DFT results

r2SCAN run on Mn2WAl (space group Fm-3m) finished: mean atomic volume = 14.3 Å3/atom
r2SCAN+rVV10 run on BiGaSe (space group No. 156) finished: mean atomic volume = 27.9 Å3/atom
r2SCAN run on MgMn2Pt3 (space group No. 123) finished: mean atomic volume = 15.0 Å3/atom
r2SCAN+rVV10 run on ordered Hg0.5Cd0.5F (space group No. 166) finished: mean atomic volume = 21.0 Å3/atom
r2SCAN run on Bi2O3 (space group P21/c) finished: mean atomic volume = 16.9 Å3/atom; vs measured: Bi2O3 (P-421c): volume 16.91 Å³/atom (diffraction)
r2SCAN run on AgTeF6 (space group No. 163) finished: mean atomic volume = 18.1 Å3/atom
r2SCAN run on Ti6AgBi (space group Amm2) finished: mean atomic volume = 18.1 Å3/atom
r2SCAN run on SrPd2As2 (space group No. 123) finished: mean atomic volume = 20.2 Å3/atom
r2SCAN+rVV10 run on Cs3Sr2USe6 (space group C2/m) finished: mean atomic volume = 34.8 Å3/atom
r2SCAN run on Ho2CuB4O10 (space group No. 14) finished: mean atomic volume = 9.0 Å3/atom; vs measured: volume 9.08 Å³/atom (diffraction)
r2SCAN run on Mg5NiAg6 (space group No. 71) finished: mean atomic volume = 17.1 Å3/atom
r2SCAN run on HfTi2As (space group No. 63) finished: mean atomic volume = 17.5 Å3/atom
r2SCAN+rVV10 run on C8H9NO3 (space group P21) finished: mean atomic volume = 9.0 Å3/atom; vs measured: volume 9.57 Å³/atom (193 K, diffraction)
r2SCAN run on Mg17PtAl11 (space group No. 8) finished: mean atomic volume = 19.3 Å3/atom
r2SCAN+U+rVV10 run on KCd2MnBr8 (space group No. 2) finished: mean atomic volume = 30.8 Å3/atom
r2SCAN run on Ni5GeP2 (space group No. 71) finished: mean atomic volume = 11.8 Å3/atom
r2SCAN+rVV10 run on Rb2PaOCl5 (space group No. 107) finished: mean atomic volume = 29.1 Å3/atom
r2SCAN+U run on HgNiCoF6 (space group No. 163) finished: mean atomic volume = 13.1 Å3/atom
r2SCAN run on CaPt2AlSn (space group No. 129) finished: mean atomic volume = 20.3 Å3/atom
r2SCAN+rVV10 run on VSe2Br2 (space group No. 2) finished: mean atomic volume = 25.1 Å3/atom
r2SCAN run on SrAg2TiF8 (space group No. 10) finished: mean atomic volume = 14.9 Å3/atom
r2SCAN run on Ca3TeO4Br2 (space group No. 38) finished: mean atomic volume = 19.1 Å3/atom
r2SCAN+rVV10 run on NpCl4 (space group I41/amd) finished: mean atomic volume = 25.6 Å3/atom; vs measured: volume 25.38 Å³/atom (diffraction)
r2SCAN+rVV10 run on Tl2TcI4Br2 (space group C2/m) finished: mean atomic volume = 34.3 Å3/atom